With LAK, we obtain for Mo2NbCN2 in Pm a DOS near E_F (about ±0.2 eV) of 0.378 states/eV per atom.
With LDA, we obtain for a sheet of TaS2 a DOS near E_F (about ±0.2 eV) of 0.766 states/eV per atom.
With GFN1-xTB (tight binding), we obtain for zinc-blende GaN (+1.6% [001] uniaxial strain) a lowest zone-centre optic mode frequency (negative when imaginary) of 405.2 cm^-1.
Experiment gives LiPdGa2 (Fm-3m) a volume of 13.87 Å³/atom (diffraction). With PBE, we obtain for LiPdGa2 in Fm-3m, cubic an average volume per atom of 14.8 Å³/atom.
With AM05, we obtain for B6NSb5 in P3m1, trigonal (remark: doubtful: it includes the strain energy of another functional's geometry) an enthalpy of formation of 0.58 eV/atom.
In experiments on BiSbO4 (C2/c), the highest zone-centre phonon is 783 cm⁻¹ (powder, Raman). With vdW-DF-cx, we obtain for BiSbO4 in Cmmm, orthorhombic (remark: without LO-TO splitting) a highest optical phonon frequency at Γ of 650 cm^-1.
Experiment gives unstrained SiC (4H, P63mc) a hole mass of 1 m_e (density-of-states). Calculations on 4H-SiC in P63mc (+3% uniaxial strain along [0001], other dimensions held) with PBEsol yield a harmonic mean of the directional hole effective masses of 0.671 mₑ.
With PBE, we obtain for ZrVSiN in R3m, rhombohedral an average volume per atom of 13.7 Å³/atom.